DFT results

We ran HSE06@PBE on CdSSe4 in No. 31 (+0.8% uniaxial deformation along [100]) and found that its calculated E_gap is 1.34 eV.
When ordered RuGe0.5Si0.5 in No. 4 is calculated with GW (G₀W₀@PBE) (remark: doubtful: the k-points may have missed a band edge, or a crossing of bands), the calculated E_gap is 0.31 eV. Experimentally, RuGe0.5Si0.5 (alloy, P213) has a band gap of 0.2 eV (electrical transport).
When LaIrP in I41md (-2.25% biaxial strain in the (110) plane) is calculated with optB88-vdW, the calculated E_gap is 0.00 eV. Measurements on unstrained LaIrP (I41md) find a band gap of 0 eV (a metal, no gap).
When SiGe2N4 in No. 122 is calculated with HSE06@PBE, the calculated E_gap is 4.12 eV.
When cesium dichloroiodide in No. 166 (+1.5% [0001]/[1-100] shear strain) is calculated with GW (G₀W₀@PBE), the calculated E_gap is 4.43 eV.
When TiSiO4 in Cmmm is calculated with DFT-HSE06, the calculated E_gap is 2.53 eV.
We ran DFT-PBE on TaVN2 in P3m1 (-1% biaxial strain in the (0001) plane) and found that its calculated E_gap is 0.00 eV.
We ran HSE06@PBE on GaK2BO4 in No. 216 (under 2.5 GPa pressure) and found that its calculated E_gap is 5.37 eV.